Compound & Space group & Case & lab value & Theory & Result \\
\hline
BaTe & Fm-3m & lattice parameters set to EuTe values & - & DFT (PBE) & Voigt–Reuss–Hill shear modulus 23.29 GPa; VRH-averaged elastic modulus E 63.38 GPa; elastic stiffness constant C11 192.3 GPa; elastic stiffness constant C12 17.71 GPa; elastic stiffness constant C44 5.29 GPa \\
In₇P₃Sb₄ & Imm2 & - & - & MACE-MPA-0 (machine-learned potential) & Voigt–Reuss–Hill shear modulus 19.54 GPa; VRH-averaged elastic modulus E 51.75 GPa \\
AlAs & Pa-3 & - & AlAs (F-43m): shear modulus = 44 GPa, Young's modulus = 116 GPa & DFT (PBE) & Voigt–Reuss–Hill shear modulus 42.40 GPa; VRH-averaged elastic modulus E 104.6 GPa; elastic stiffness constant C11 119.6 GPa; elastic stiffness constant C12 38.55 GPa; elastic stiffness constant C44 43.72 GPa \\
hexagonal GaP & - & - & GaP (F-43m): shear modulus = 55.3 GPa (isotropic average of measured elastic constants), Young's modulus = 142 GPa & GFN1-xTB (tight binding) & Voigt–Reuss–Hill shear modulus 38.70 GPa; VRH-averaged elastic modulus E 97.82 GPa; elastic stiffness constant C11 125.6 GPa; elastic stiffness constant C12 46.57 GPa; elastic stiffness constant C13 32.81 GPa; elastic stiffness constant C33 146.4 GPa \\
NbTiN2 & P4/mmm & on the lattice of HfTiN2 & - & SevenNet-0 (machine-learned potential) & Voigt–Reuss–Hill shear modulus 92.48 GPa; VRH-averaged elastic modulus E 248.2 GPa; elastic stiffness constant C11 381.1 GPa; elastic stiffness constant C12 273.2 GPa; elastic stiffness constant C13 133.3 GPa; elastic stiffness constant C33 513.2 GPa \\
ScLuO3 & R-3c & - & - & MACE-MPA-0 (machine-learned potential) & Voigt–Reuss–Hill shear modulus 57.45 GPa; VRH-averaged elastic modulus E 151.1 GPa; elastic stiffness constant C11 280.0 GPa; elastic stiffness constant C12 174.7 GPa; elastic stiffness constant C13 74.40 GPa; elastic stiffness constant C33 142.8 GPa \\
InScAl₄N₆ & Cm & - & - & MACE-MPA-0 (machine-learned potential) & Voigt–Reuss–Hill shear modulus 75.87 GPa; VRH-averaged elastic modulus E 196.0 GPa \\
CoNiCu₂ & P3m1 & - & - & EAM (force field) & Voigt–Reuss–Hill shear modulus 60.43 GPa; VRH-averaged elastic modulus E 158.8 GPa; elastic stiffness constant C11 244.6 GPa; elastic stiffness constant C12 120.5 GPa; elastic stiffness constant C13 71.76 GPa; elastic stiffness constant C33 263.2 GPa \\
CoSnN₂ & P3m1 & - & - & PET-OMat-S (machine-learned potential) & Voigt–Reuss–Hill shear modulus 30.84 GPa; VRH-averaged elastic modulus E 84.83 GPa; elastic stiffness constant C11 175.8 GPa; elastic stiffness constant C12 72.46 GPa; elastic stiffness constant C13 78.85 GPa; elastic stiffness constant C33 215.0 GPa \\
ZrSiC₂ & P6₃mc & - & - & MACE-MPA-0 (machine-learned potential) & Voigt–Reuss–Hill shear modulus 34.46 GPa; VRH-averaged elastic modulus E 95.86 GPa; elastic stiffness constant C11 202.8 GPa; elastic stiffness constant C12 119.8 GPa; elastic stiffness constant C13 113.4 GPa; elastic stiffness constant C33 221.1 GPa \\
ScInN₂ & P4/mmm & - & - & DFT-LDA & Voigt–Reuss–Hill shear modulus 128.8 GPa; VRH-averaged elastic modulus E 320.9 GPa; elastic stiffness constant C11 408.9 GPa; elastic stiffness constant C12 95.70 GPa; elastic stiffness constant C13 136.3 GPa \\
ScCu₂InO₄ & P-3m1 & - & - & MACE-MPA-0 (machine-learned potential) & Voigt–Reuss–Hill shear modulus 36.15 GPa; VRH-averaged elastic modulus E 98.80 GPa; elastic stiffness constant C11 175.5 GPa; elastic stiffness constant C12 71.13 GPa; elastic stiffness constant C13 86.01 GPa; elastic stiffness constant C33 316.1 GPa \\